DFT results

Q: What does PET-OMAD-S (machine-learned potential) give for LiAu2P2 in I4/mmm, #139 (remark: without LO-TO splitting)?
A: The top zone-centre optical mode is 501 cm^-1.

Q: What does PBE+D3 give for an ultrathin sheet of ordered GaSe0.5S0.5 (remark: doubtful)?
A: The ionization energy is 5.79 eV.

Task: estimate the PBEsol result for 2H-AuAlO2 in P63/mmc (-0.5% biaxial strain in the (0001) plane).
Answer: CBM effective mass 0.53 m₀

Q: What does PBE give for Mn2ZnCuIn8 in P422?
A: The volume is 20.9 Å³ per atom.

Q: What does MACE-MPA-0 (machine-learned potential) give for CsCl-type CsF in Pm-3m, #221?
A: The volume is 25.2 Å³ per atom.
Experiment gives CsF (Fm-3m) a volume of 27.11 Å³/atom (diffraction).

Task: estimate the PET-OMat-S (machine-learned potential) result for Sc2Ni2N3Cl3 in P-6m2.
Answer: enthalpy of formation -0.66 eV atom⁻¹

Q: What does TPSS give for an ultrathin sheet of GeSb2Se2Te2 (both in-plane lattice constants changed by +0.75%) (remark: doubtful)?
A: The ionization energy is 5.79 eV.

Task: estimate the PBE result for SnHfSiO6 in P2221, #17 (P2221 ordering, 0% unlike pairs).
Answer: total-energy difference E − E(ordered P2) 7.714 meV per atom

Q: What does PBE+U give for Eu2NiGa3 in P63/mmc, #194?
A: The magnetic moment is 2.37 μB/atom.

Task: estimate the PBEsol0 result for cubic perovskite MgSnO3.
Answer: computed direct band gap 4.144 eV

Task: estimate the SevenNet-l3i5 (machine-learned potential) result for ordered Sc0.5Al0.25In0.25N in Pmm2, #25 (under biaxial strain of -1.6% in the (001) plane).
Answer: volume 11.0 Å³ per atom

Q: What does HSE06+D4 give for MgZnO2 in P3m1 (+0.8% biaxial strain in the (0001) plane)?
A: The computed band gap is 3.08 eV.
As measured, MgZnO2 (alloy, P63mc) has a band gap of 4.5 eV (film).

Q: What does revPBE give for ordered SnS0.2Se0.4Te0.4 in Imm2, #44?
A: The volume is 30.5 Å³ per atom.

Task: estimate the MACE-MPA-0 (machine-learned potential) result for MgGeNP in P3m1.
Answer: Voigt–Reuss–Hill shear modulus 42.49 GPa, modulus of elasticity (Hill average) 111.8 GPa, C11 170.7 GPa, C12 73.46 GPa, C13 58.27 GPa and C33 190.7 GPa

Q: What does PET-OMat-S (machine-learned potential) give for ordered W0.5Mo0.5N in P-3m1, #164 (+1.5% [0001]/[1-100] shear strain)?
A: The energy relative to the unstrained structure is 2.111 meV per atom and the shear stress component is 4.317 GPa.

Q: What does PBE+U give for Na4AuVO5 in Cmcm, #63?
A: The largest local magnetic moment (spin contribution) is 1.020 Bohr magnetons.